Mg4AsCl5 (C2/m) by hybrid DFT (HSE06) -> calculated band gap 2.3 eV
Ba2CdTeO6 (Fm-3m) by hybrid DFT (HSE06) -> calculated band gap 3.0 eV; vs experimental value: Ba2CdTeO6 (I4/m): band gap 3.3 eV (powder, diffuse reflectance)
Ca₂IO₄P (P2₁/c) by evGW0 -> calculated band gap 7.0 eV
Cd₃GdY₂ (P4/mmm) by DFT (r2SCAN) -> calculated band gap 0.0 eV
SrCaHg2O4 (R-3m) by DD-r2SCANH with spin-orbit coupling -> calculated band gap 5.0 eV
Br₆Cu₂Hf (R3̄) by hybrid DFT (HSE06) -> calculated band gap 3.0 eV
GaLa₃ (Pm3̄m) by DFT (PBE) -> calculated band gap 0.0 eV; vs experimental value: band gap 0 eV (Cu3Au type, a metal, no gap)
AsPdSr (P6₃/mmc) by r2SCAN+rVV10 -> calculated band gap 0.0 eV
Ba₃GeO₅ (P4/ncc) by hybrid DFT (HSE06) -> calculated band gap 4.7 eV
BeCN₂ (Pbcm) by hybrid DFT (HSE06) -> calculated band gap 2.6 eV
COSeTh₂ (P6₃mc) by hybrid DFT (HSE06) -> calculated band gap 1.8 eV
TaNi6Sn (Pmm2) by DFT (r2SCAN) -> calculated band gap 0.0 eV
Br₂S₂Sn (P2₁/c) by HSE06+D3 -> calculated band gap 2.0 eV
KLiO₄S (P6₃) by hybrid DFT (HSE06) -> calculated band gap 7.3 eV
Cu₃PS₄ (I4̄2m) by hybrid DFT (HSE06) -> calculated band gap 1.6 eV
delafossite CuN₂Ta by hybrid DFT (HSE06) -> calculated band gap 1.5 eV; vs experimental value: band gap 1.5 eV (delafossite, powder, diffuse reflectance)